TlGaSSe (P6_3mc, no. 186), +3.6% biaxial strain in the (0001) plane
functional: HSE06+D3(BJ)
computed band gap E_g: 0.4 eV

NaAgAl2S4 (I-4, no. 82)
functional: r2SCAN
remark: without LO-TO splitting
highest phonon wavenumber at q = 0 (without LO–TO splitting): 446 1/cm

YScAu (I4mm, no. 107)
functional: OFR2
ΔH_f: -0.5 eV/atom

Ge11C (P3m1)
functional: r2SCAN
cell volume per atom: 21 A^3/atom

VSiC2 (Pmn21)
functional: PBEsol
K_0: 211 GPa

Mo2GaC MAX phase (P6_3/mmc, no. 194)
functional: HSEsol
wavenumber of the lowest-lying optical phonon at the Brillouin zone centre (negative if imaginary): 83.76 1/cm

MgZnSi2As4 (Pc)
functional: r2SCAN
remark: without LO-TO splitting
highest phonon wavenumber at q = 0 (without LO–TO splitting): 406 1/cm

LaNi4Zn (Cmmm, no. 65), on the lattice of LaPd4Zn
functional: SCAN+rVV10
electronic density of states near the Fermi level (within about 0.2 eV): 0.777 states/eV per atom

PtSnTe3S (P3m1, no. 156), +1% uniaxial strain along [11-20]
functional: r2SCAN+D3(BJ)
electronic density of states near the Fermi level (within about 0.2 eV): 0.344 states/eV per atom
total energy per atom referenced to zero strain: 0.311 meV atom⁻¹
σ_uniaxial (tensile > 0): 0.513 GPa

Hf2Ta3VC4 (C2, no. 5)
functional: PBEsol
remark: doubtful: it relaxed to a cell whose proportions differ from the given one's by over 8%
electronic density of states near the Fermi level (within about 0.4 eV): 0.339 states/eV per atom
Voigt–Reuss–Hill shear modulus: 143.0 GPa
E_Hill: 353.3 GPa
maximum zone-centre phonon frequency ω_max of the modelled cell: 775.6 1/cm
energy relative to the composition-weighted average of HfV2C2 and HfTa2C2 in their Immm forms: 18.95 meV atom⁻¹
Poisson's ratio (Hill): 0.235

Co3Al2Ge (Cmmm, no. 65)
functional: r2SCAN
cell volume per atom: 11 A^3/atom

spinel Si3N4
functional: HSE06
wavenumber of the lowest-lying optical phonon at the Brillouin zone centre (negative if imaginary): 323.1 1/cm

AgLaZnIn2 (I4mm), on the lattice of MgLaZnIn2
functional: r2SCAN
ρλ figure of merit for c-axis transport: 17.78 10⁻¹⁶ Ω m²

AgYTe2 (R3m, no. 160)
functional: HSE06
average electron effective mass: 2.04 m0

AlB2-type HfB2 (P6/mmm), +2% uniaxial strain along [1-100]
functional: r2SCAN
wavenumber of the lowest-lying optical phonon at the Brillouin zone centre (negative if imaginary): 432.3 1/cm

CuC2N2S2 (C2/m, no. 12)
functional: r2SCAN
electronic density of states near the Fermi level (within about 0.2 eV): 0.134 states/eV per atom
DOS spin polarization near E_F: -99.46 %
max. atomic spin moment m_s: 0.537 Bohr magnetons
measured: CuC2N2S2 (triclinic chain structure, P-1): ordered moment 0.3 μB (for Cu, 1.4 K, powder neutron diffraction)